chalcostibite copper antimony disulfide was studied in PBEsol, where its static relative permittivity equals 29.6. Measurements on it find a static permittivity of 100 (295 K, at 10 GHz, along chain axis).
rocksalt rubidium iodide was studied in r²SCAN+D3, where its static relative permittivity equals 4.6. Experiment gives it a static permittivity of 4.91 (NaCl type).
Within revPBE+D3, orthorhombic terbium manganite (Pnma) is found to have a static relative permittivity of 22.2. Experiment gives TbMnO3 (Pnma) a static permittivity of 18.33 (single crystal, along b, 5 K, infrared reflectivity).
Within revPBE+D3, BaTe4O9 (C2/c) is found to have a static relative permittivity of 19.9. Experimentally, BaTe4O9 (phase not stated) has a static permittivity of 17.5 (ceramic, microwave frequency (GHz)).
Within LDA, LiBaF3 (Pm-3m) is found to have a static relative permittivity of 12.8. In experiments on it, the static permittivity is 11.71 (cubic).
BaNd2CuO5 (P4/mbm) was studied in HSEsol, where its static relative permittivity equals 20.1. As measured, it has a static permittivity of 17.6 (ceramic, microwave frequency (GHz)).
Within r2SCAN, baghdadite (Ca₃ZrSi₂O₉) is found to have a static relative permittivity of 11.6. In experiments on it, the static permittivity is 10.6 (cuspidine, ceramic, microwave frequency).
wurtzite cadmium sulphide (P6₃mc) was studied in PBEsol, where its static relative permittivity equals 9.6. Experiment gives CdS (P63mc) a static permittivity of 9.02 (300 K, for shear acoustic mode).